Q: What does MACE-MPA-0 (machine-learned potential) give for the (11-20) surface of Y2In (P63/mmc) (8.0 Å film)?
A: The surface energy is 0.95 J/m².

Task: estimate the PBE+D3(BJ) result for the lithium fluoride (001) surface (d_slab = 9.8 Å).
Answer: ionization potential 7.80 eV
Experimentally, LiF (Fm-3m) has an ionisation energy of 12 eV (photoemission threshold, Eg + Ea).

Q: What does DFT-LDA give for a sheet of Sb2SeSTe (P2/m) (1 layer)?
A: The electron affinity is 4.83 eV.

Q: What does DFT-LDA give for AuCu₃Sn₄ (C2/m)?
A: The calculated band gap is 0.00 eV.

Task: estimate the GFN1-xTB (tight binding) result for Sn₂GeCSi₈ (Cm).
Answer: highest zone-centre vibration of the computed cell 552.6 cm⁻¹

Q: What does GGA-PBEsol give for L12 hafnium trialuminide (Pm-3m)?
A: The volume is 16.7 Å³ per atom.

Q: What does MACE-MPA-0 (machine-learned potential) give for the Fe₃Sn (0001) surface (P6₃/mmc) (d_slab = 4.3 Å)?
A: The surface energy is 1.29 J/m².

Q: What does GGA-PBEsol give for the ordered Hf₀.₅Ti₀.₅N (010) surface (Pmmn) (d_slab = 6.6 Å)?
A: The surface energy is 1.58 J/m².

Q: What does GGA-PBEsol give for the (001) surface of rock-salt NaF (Fm-3m) (9.3 Å film)?
A: The calculated band gap is 5.76 eV.
Measurements on bulk NaF (Fm-3m) find a band gap of 11.5 eV.

Task: estimate the PBEsol+D3(BJ) result for Se₃S (Im-3m).
Answer: formation energy 0.10 eV per atom

Task: estimate the GFN1-xTB (tight binding) result for zinc-blende GaP (F-43m).
Answer: volume 22.6 Å³ per atom
Experimentally, it has a volume of 20.24 Å³/atom (diffraction).

Q: What does LAK give for the t-zirconia (100) surface (d_slab = 10.8 Å)?
A: The electron affinity is 2.11 eV.
In the lab, ZrO2 (phase not stated) shows an electron affinity of 2.4 eV.